1. triclinic C6H6N4O2 (P-1), at a pressure of 4 GPa: r2SCAN+D3(BJ)-ATM volume 7.9 Å³/atom; vs observed: C6H6N4O2 (P-1) at ambient pressure: volume = 9.31 Å³/atom (153 K, diffraction)
2. BaSrAu2O8 (P1): DFT (r2SCAN) volume 15.3 Å³/atom
3. rhombohedral GeBi2Te4 (R3m), R3m ordered phase, 30% dissimilar pairs: r2SCAN+rVV10 volume 32.7 Å³/atom; vs observed: GeBi2Te4 (R-3m): volume = 29.61 Å³/atom (diffraction)
4. orthorhombic ordered Mg0.5Cd0.5Pt2Ga (Cmmm): MACE-MPA-0 (machine-learned potential) volume 15.8 Å³/atom